Simulation summary

Al1 Ge1 Li1 O6 Si1 in P2, under biaxial strain of -0.5% in the (010) plane; evGW0@r²SCAN; calculated band gap 7.94 eV
ZrAg3 in Pm-3m; WC; calculated band gap 0.00 eV
C1 F3 I3 Si1 in C2/m; HSEsol; calculated band gap 3.52 eV
Ba3SrZn3Br14 in P31m; HSE12s; calculated band gap 4.23 eV
PdCN2 in Cmcm, on the lattice of NiCN2; HSEsol (remark: doubtful: a missing or small moment may come from starting with too little spin, or none); calculated band gap 0.00 eV
K2NiF4-type Sr$_2$MoO$_4$; HSE06 hybrid DFT; calculated band gap 0.00 eV [expt.: band gap 0 eV (a metal, no gap)]
ZrGe4SiN8 in I-4; RS-DDH; calculated band gap 3.29 eV
Br5 Cu1 Li4 in R3m; r2SCAN meta-GGA; calculated band gap 2.05 eV
SrBi2O6 in P-31m, +3% uniaxial strain along [11-20], other dimensions held; evGW0@PBEsol; calculated band gap 2.56 eV [expt.: unstrained SrBi2O6 (P-31m): optical gap 2.0 eV (diffuse reflectance)]
Al1 Cu1 S1 Se1 in I2$_1$2$_1$2$_1$, under biaxial strain of +3% in the (010) plane, other dimensions fixed; PBEsol+U; calculated band gap 1.78 eV
Fe7 Ti2 in Fmmm; r2SCAN meta-GGA (remark: doubtful); calculated band gap 0.00 eV
Ag1 Cl6 Rb1 Si1 in P312, at 1 GPa; HSE06 hybrid DFT; calculated band gap 4.30 eV
CH$_5$NS$_2$ in Pc, at 4 GPa; DD-RSH-CAM; calculated band gap 3.29 eV
Lu2 Nb1 O8 V1 in I$\bar{4}$m2; DFT (PBEsol); calculated band gap 3.29 eV
Ba1 Co1 O6 Sc1 in P312, in the unit cell of BaScIrO$_6$; DFT-LDA; calculated band gap 0.00 eV
La4FeCuCo2Ge8 in Cm, -4.5% biaxial strain in the (001) plane, other dimensions held; r²SCAN+SOC; calculated band gap 0.00 eV
C$_{16}$H$_{11}$ClO in P1, under biaxial strain of +1% in the (001) plane, other dimensions fixed; rVV10; calculated band gap 2.14 eV
B4 Cd1 Mg1 in Cm; DFT (PBEsol); calculated band gap 0.00 eV
Cs2 In1 Sb1 in P2$_1$/m, ε_[010] = -0.5%, uniaxial; HSE06 hybrid DFT; calculated band gap 0.79 eV
In5 Li1 S4 Se4 in P$\bar{4}$2m; DD-RSH-CAM; calculated band gap 2.42 eV
Ir1 Pd2 in I4/mmm, in the unit cell of CoPd$_2$; rSCAN; calculated band gap 0.00 eV
C$_{10}$H$_2$F$_4$O$_2$S in P$\bar{1}$, at 2 GPa; GW (G0W0 from r²SCAN); calculated band gap 5.40 eV
Au1 La1 O2 in Pnnm, under biaxial strain of +1% in the (010) plane; HSE06 hybrid DFT; calculated band gap 3.45 eV
Mn2 O6 Sn1 Zn1 in R3, ferromagnetic order; evGW0@r²SCAN; calculated band gap 0.88 eV